Calculations on C14 Laves phase NbFe2 in P63/mmc with optB88-vdW yield an enthalpy of formation of -0.2 eV atom⁻¹. When NbFe2 (P63/mmc) is measured, the formation enthalpy is -61.4 kJ/mol (C14).
With rev-vdW-DF2, we obtain for Fe2TiO4 (iron orthotitanate) in Imma a bulk elastic modulus of 169 GPa. Measurements on Fe2TiO4 (spinel, Fd-3m) find a bulk modulus of 121 GPa.
With revPBE, we obtain for intermetallic CoGa3 in P42/mnm a m_spin(Co) of 0.00 Bohr magnetons.
Calculations on tellurobismuthite (bismuth telluride) with revPBE (remark: it relaxed far from the starting structure) yield an ε_∞ of 13.4. Experimentally, Bi2Te3 (R-3m) has an electronic permittivity of 85 (single crystal, in the basal plane, infrared optics).
With AM05, we obtain for calciotantite (CaTa4O11) a V/N of 13 Å³/atom. Experiment gives CaTa4O11 (P6322) a volume of 12.81 Å³/atom (diffraction).
With MS2, Reuss's bound, as under hydrostatic pressure, we obtain for Bi2MnTe4 in R-3m a bulk elastic modulus of 18 GPa.
Calculations on the nickel molybdenum oxide Ni2Mo3O8 in P63mc with r²SCAN+U yield a computed band gap of 2.2 eV. When Ni2Mo3O8 (P63mc) is measured, the band gap is 1.7 eV (polar hexagonal A2Mo3O8 (kamiokite type), single crystal, optical transmittance).
Calculations on PbBrF (lead fluorobromide) in P4/nmm with HSEsol yield a computed band gap of 3.4 eV.
Calculations on Na2Be4(B2O5)(BO3)2 in P1 with MS2 yield an enthalpy of formation of -2.6 eV atom⁻¹.
Calculations on ZrSi2 in Cmcm with r²SCANh yield a V/N of 17 Å³/atom. As measured, it has a volume of 16.79 Å³/atom (diffraction).
Calculations on hedenbergite (CaFeSi2O6) with vdW-DF3-opt2 yield an elastic stiffness constant C33 of 245 GPa, an elastic stiffness constant C44 of 48.5 GPa and an elastic stiffness constant C66 of 68.4 GPa.
With HSE06, we obtain for intermetallic GdPd3 in Pm-3m an enthalpy of formation of -1.0 eV atom⁻¹. Measurements on it find a formation enthalpy of -319 kJ/mol (powder, direct synthesis calorimetry).